Task: estimate the r²SCAN0 result for α-manganous sulfide (based on the r2SCAN crystal structure).
Answer: theoretical direct band gap 4.74 eV

Task: estimate the PBE0 result for cubic ordered Ba0.5Sr0.5TiO3 in No. 225 (based on the r2SCAN crystal structure).
Answer: theoretical energy band gap 4.0 eV
As measured, Ba0.5Sr0.5TiO3 (alloy, Pm-3m) has an optical gap of 3.05 eV (film, spin-coated at 5500 rpm on Si, annealed at 850 C, Tauc plot from reflectance).

Q: What does r²SCANh give for CrB-type yttrium monosilicide in No. 63?
A: The a-axis lattice constant is 4.284 Å, the unit-cell edge length b is 10.565 Å and the c is 3.826 Å.
Measurements on it find a = 4.26, b = 10.53, c = 3.83 Å (orthorhombic Cmcm, 300 K, powder XRD, on the paper's own axes).

Task: estimate the vdW-DF-cx result for MgAl2O4 spinel in Fd-3m (remark: without LO-TO splitting).
Answer: top zone-centre optical mode 745 1/cm
Experiment gives it a highest zone-centre phonon of 782 cm⁻¹ (cubic spinel, single crystal, Raman spectroscopy).

Task: estimate the r²SCAN0 result for Sr(N3)2 in Fddd.
Answer: theoretical energy band gap 6.0 eV

Q: What does vdW-DF-cx give for ZnSc2S4 in Fd-3m?
A: The a-axis lattice constant is 10.424 Å.
Experimentally, ZnSc2S4 (Fd-3m) has a = 10.491 Å (powder XRD).

Q: What does PBE0 give for Ni2TiIn in Fm-3m?
A: The net magnetization is 0.3 μB per atom.

Task: estimate the revTPSS result for cubic ZrB12 (zirconium dodecaboride) in No. 225.
Answer: volume 8 A^3/atom
Experiment gives it a volume of 7.81 Å³/atom (140 K, diffraction).

Task: estimate the BLYP result for L12 In3Yb.
Answer: longitudinal velocity of sound 2.52 km s⁻¹, transverse acoustic velocity 1.36 km s⁻¹ and Debye temperature θD 149 K

Q: What does optB88-vdW give for orthorhombic AgCs2F4 in No. 64?
A: The a-axis lattice constant is 14.433 Å, the unit-cell edge length b is 6.406 Å and the c is 6.405 Å.

Q: What does HSEsol give for L12 AlZr3?
A: The formation energy per atom is -0.3 eV/atom.

Task: estimate the GGA-PBE result for fluorite ceric oxide.
Answer: volume 14 A^3/atom
Experimentally, CeO2 (Fm-3m) has a volume of 13.19 Å³/atom (295 K, diffraction).

Q: What does MS2 give for orthorhombic Fe2CuS3?
A: The volume is 18 A^3/atom.
When it is measured, the volume is 18.68 Å³/atom (diffraction).

Task: estimate the rVV10 result for Y-124 (Y124).
Answer: volume 14 A^3/atom
In the lab, it shows a volume of 13.49 Å³/atom (295 K, diffraction).

Task: estimate the r²SCAN0 result for CdCl2-type NiI2 in R-3m.
Answer: a-axis lattice constant 3.977 Å and c 20.929 Å
Experiment gives it a = 3.91, c = 19.67 Å (C19).

Q: What does AFQMC give for rock-salt SrO in Fm-3m (on the r2SCAN structure) (remark: in a supercell of 8 atoms, carried to the infinite crystal by the RPA)?
A: The volume is 17 A^3/atom.
As measured, SrO (Fm-3m) has a volume of 14.99 Å³/atom (diffraction).

Q: What does B3LYP give for InSb2Se4Br in C2/m (remark: it relaxed far from the starting structure)?
A: The theoretical direct band gap is 2.14 eV.
Measurements on it find a band gap of 1.35 eV (UV-vis diffuse reflectance).

Task: estimate the revPBE+D3 result for stannite-type copper cobalt tin sulphide (remark: D3 may have made this false).
Answer: formation energy per atom -0.3 eV/atom

Task: estimate the GGA-PBEsol result for TiBr2 in P-3m1 (remark: it relaxed far from the starting structure).
Answer: volume 24 A^3/atom

Q: What does MS2 give for half-Heusler titanium cobalt antimonide?
A: The polycrystalline shear modulus G is 85.7 GPa, the isotropic Young's modulus is 217 GPa, the isotropic transverse contraction ratio is 0.267, the single-crystal elastic constant C11 is 291 GPa, the single-crystal elastic constant C12 is 87.6 GPa and the single-crystal elastic constant C13 is 87.6 GPa.
Measurements on TiCoSb (F-43m) find a Young's modulus of 196 GPa (sound velocities).

Q: What does PBE+D3 give for cubic SiB6 (silicon hexaboride) in No. 221 (remark: D3 may have made this false)?
A: The formation energy per atom is 0.4 eV/atom.
In the lab, SiB6 (phase not stated) shows a formation enthalpy of -117 kJ/mol.

Q: What does revPBE give for cubic MgCr2O4 (magnesium chromite) in No. 227?
A: The site-resolved spin magnetic moment of Cr is 2.38 μ_B.
In the lab, it shows an ordered moment of 2.63 μB (for Cr, 4.2 K).

Task: estimate the revPBE result for empressite (AgTe) (remark: it relaxed far from the starting structure).
Answer: volume 29 A^3/atom
Measurements on it find a volume of 25.74 Å³/atom (diffraction).

Task: estimate the LAK result for rock-salt lanthanum monosulphide (remark: the same as its TO mode, since it is a metal in this method).
Answer: wavenumber of the LO mode at the zone centre 242 1/cm